According to PET-OMat-S (machine-learned potential), Co2Ga4Mn (space group P4/mmm, no. 123) has a bulk modulus of 108 GPa.
At the RPA@r²SCAN level, Hf2InC (hafnium indium carbide) (space group R-3m, no. 166) shows a formation energy of -0.74 eV/atom.
At the optB88-vdW level, hexagonal close-packed lutetium shows a density of states within about 0.4 eV of the Fermi level of 1.539 states/eV per atom.
At the SCAN level, a 2D form of Ag2BrI (bilayer, 180° twist, I on top of Br) (remark: doubtful) shows an ionization energy of 6.32 eV.
According to r²SCAN+rVV10, Ta2NiRh (space group P2/m) (2 + 2 superlattice) has a volume of 14.8 Å³/atom.
At the r2SCAN level, 1T-lithium titanium disulfide shows a volume of 15.9 Å³/atom. As measured, it has a volume of 16.03 Å³/atom (diffraction).
At the PBEsol level, Ag2CuIn4Ni (space group P-6m2, no. 187) (superlattice with a 2 + 2 repeat) shows a density of states within about 0.4 eV of the Fermi level of 0.417 states/eV per atom.
At the r2SCAN level, ZrTl3Cd3 (space group R3m) (2 + 2 superlattice) shows a formation energy of -0.02 eV/atom.
According to HSE06, AgMg2Ru (space group P4/mmm, no. 123) has a volume of 16.1 Å³/atom.
At the LDA level, Cd3Nb (space group Pm-3m, no. 221) shows a formation energy of 0.08 eV/atom.
At the r2SCAN level, MgPb2Se4Sn (space group C2/m, no. 12) shows a volume of 26.7 Å³/atom.
At the MACE-MPA-0 (machine-learned potential) level, NiPdPt2Si2 (space group P3m1, no. 156) shows a formation energy of -0.57 eV/atom.
According to PBEsol, As2MoNb (space group Imm2, no. 44) (superlattice with a 1 + 1 repeat) has a transverse speed of sound in a polycrystal of 3.462 km/s and an elastic Debye temperature of 451.1 K.
At the r2SCAN level, Au2CuPdPt2Ti2 (space group P-4m2, no. 115) (superlattice with a 1 + 1 repeat) shows a volume of 15.2 Å³/atom.
At the vdW-DF level, CNiRh2Sc (space group P4/mmm, no. 123) shows a density of states within about 0.4 eV of the Fermi level of 0.640 states/eV per atom.
According to PBEsol, BaHgSnSr (space group P4/mmm, no. 123) (superlattice with a 1 + 1 repeat) has a formation energy of -0.62 eV/atom.
According to HSEsol, CoCu3Mg4 (space group P4/mmm, no. 123) has a density of states within about 0.4 eV of the Fermi level of 0.287 states/eV per atom, a spin polarisation near the Fermi level of -8.51 % and a largest spin moment on one atom of 1.823 μB.
At the PBEsol level, BaGeSi (space group P2/m, no. 10) (superlattice with a 1 + 1 repeat) (remark: doubtful: two programs disagree under PBEsol) shows a refractive index at 589 nm of 3.541.
At the r2SCAN level, AsCaH (space group R3m, no. 160) shows a bulk modulus of 42 GPa.
According to HSE06, FeRuTa6 (space group Amm2, no. 38) (superlattice with a 1 + 1 repeat) has a density of states within about 0.4 eV of the Fermi level of 0.500 states/eV per atom.
According to PBEsol, B8 aluminum arsenide has a density of states within about 0.4 eV of the Fermi level of 0.238 states/eV per atom.
According to TPSS, Bi2GeHg (space group I-42d, no. 122) has a density of states within about 0.4 eV of the Fermi level of 0.247 states/eV per atom.
According to LDA, AuGaZr (space group P63/mmc, no. 194) has a volume of 17.3 Å³/atom.
According to MS0, Ag2AuS2 (space group I4/mmm, no. 139) has a density of states within about 0.4 eV of the Fermi level of 0.204 states/eV per atom.